Q: What does DFT (r2SCAN) give for CaCoCrWSe6 (space group P3m1)?
A: The volume per atom is 21.3 A^3/atom.

Task: estimate the DFT (r2SCAN) result for Nb8Mn12Be3Zn (space group P2/m).
Answer: volume per atom 13.9 A^3/atom

When AgSbS2 (C2/c) is measured, the volume is 23.17 Å³/atom (diffraction).
Task: estimate the DFT (r2SCAN) result for AgSbS2 (space group R-3m).
Answer: volume per atom 21.3 A^3/atom

Task: estimate the DFT (PBEsol) result for La3Pt2Au3Bi (space group P-62m).
Answer: volume per atom 23.4 A^3/atom

Q: What does DFT (r2SCAN) give for Li2IrTeSe5 (space group P212121)?
A: The volume per atom is 21.2 A^3/atom.

Q: What does r²SCAN+rVV10 give for LaPdCu2 (space group Pmma)?
A: The volume per atom is 17.8 A^3/atom.

Task: estimate the DFT (r2SCAN) result for ScCr2Zn (space group P4/mmm).
Answer: volume per atom 16.1 A^3/atom

Q: What does r²SCAN+rVV10 give for NdAlBi2 (space group P-1)?
A: The volume per atom is 27.4 A^3/atom.

Task: estimate the DFT (r2SCAN) result for HfZr3O8 (space group P-1).
Answer: volume per atom 11.7 A^3/atom

Task: estimate the r²SCAN+rVV10 result for MgRu3Sb3 (space group P2/m).
Answer: volume per atom 18.1 A^3/atom

Q: What does DFT (r2SCAN) give for Ti3RuGa2Ge3 (space group I4mm)?
A: The volume per atom is 15.4 A^3/atom.

Q: What does r²SCAN+rVV10 give for ScSn3Bi5 (space group P1)?
A: The volume per atom is 31.0 A^3/atom.

Task: estimate the DFT (r2SCAN) result for Mo2Al3 (space group P-3m1) (NM calculation).
Answer: volume per atom 17.8 A^3/atom

Task: estimate the r²SCAN+U result for Y2CuFeO5 (space group P31m).
Answer: volume per atom 13.8 A^3/atom

Task: estimate the DFT (r2SCAN) result for CuMo6Te8 (space group P-1) (NM calculation).
Answer: volume per atom 24.7 A^3/atom

Measurements on CaB2O4 (Pccn) find a volume of 10.35 Å³/atom (diffraction).
Q: What does DFT (r2SCAN) give for CaB2O4 (space group P21)?
A: The volume per atom is 9.0 A^3/atom.